Ga3As2Bi [P1], substitutional germanium on the gallium site (Ge_Ga) (site 5 of 6), substituted fraction x = 1/12; PBE; lattice constant a: 4.251 Å; lattice constant b: 7.392 Å; lattice constant c: 11.21 Å; mean distance from the doped site to its 4 nearest neighbours: 2.669 Å; change in volume per atom: 1.048 %
Ag2S [Cmcm], Au substituting for Ag (3-fold site), 1 in 16; PBEsol; lattice constant a: 4.506 Å; lattice constant b: 7.275 Å; lattice constant c: 7.369 Å; mean distance from the doped site to its 3 nearest neighbours: 2.578 Å; change in volume per atom: 3.853 %
4H-SiC [P63mc], Sb substituting for Si (site 1 of 2), 1 in 16; r2SCAN; lattice constant a: 3.111 Å; lattice constant c: 10.16 Å; mean distance from the doped site to its 4 nearest neighbours: 2.065 Å; change in volume per atom: 3.070 %
theta-Al2Cu [I4/mcm], substitutional zinc on the aluminum site (Zn_Al), substituted fraction x = 1/16; PBE; lattice constant a: 6.074 Å; lattice constant c: 4.870 Å; mean distance from the doped site to its 15 nearest neighbours: 2.948 Å; change in volume per atom: -0.106 %
ordered In0.75Ga0.25S [P3m1]; PBE+D3(BJ); lattice constant a: 3.800 Å; lattice constant c: 16.04 Å
GeBi2Se2Te2, atomically thin sheet; PBE; lattice constant a: 4.222 Å; height between the outermost atoms: 10.95 Å
wolframite-type nickel tungstate; PBE; lattice constant a: 4.610 Å; lattice constant b: 5.708 Å; lattice constant c: 4.951 Å; density: 7.812 g/cm³; mean distance to the nearest neighbour: 1.891 Å; β of the conventional cell: 90.08 °; vs experiment: a = 4.6, b = 5.666, c = 4.912 Å (powder X-ray diffraction, on the paper's own axes)
Mg2GeSiN4 [P2_1], substitutional aluminum on the silicon site (Al_Si), substituted fraction x = 1/4; PBEsol; lattice constant a: 5.440 Å; lattice constant b: 5.093 Å; lattice constant c: 6.559 Å; mean distance from the doped site to its 4 nearest neighbours: 1.871 Å; change in volume per atom: 1.485 %
rubidium cadmium bromide (RbCdBr3) [Pm-3m]; r2SCAN; lattice constant a: 5.509 Å; density: 4.346 g/cm³; mean distance to the nearest neighbour: 2.983 Å; mean distance from Rb to its 12 nearest neighbours: 3.895 Å; vs experiment: RbCdBr3 (NH4CdCl3 type, Pnma): density 4.68 g/cm³
gold indium telluride (AuInTe2) [P3m1]; PBEsol; lattice constant a: 4.538 Å; lattice constant c: 7.342 Å; density: 7.190 g/cm³; mean distance to the nearest neighbour: 2.744 Å; shortest distance between two atoms: 2.660 Å
aluminum antimonide (AlSb) [P3m1], substitutional zinc on the aluminum site (Zn_Al), substituted fraction x = 1/18; PBEsol; lattice constant a: 4.343 Å; lattice constant c: 7.148 Å; mean distance from the doped site to its 4 nearest neighbours: 2.616 Å; change in volume per atom: -0.454 %
rhombohedral tungsten disulfide, substitutional selenium on the sulfur site (Se_S) (site 1 of 2), substituted fraction x = 1/24; r2SCAN+D3(BJ); lattice constant a: 3.174 Å; lattice constant c: 18.65 Å; mean distance from the doped site to its 3 nearest neighbours: 2.524 Å; change in volume per atom: 0.704 %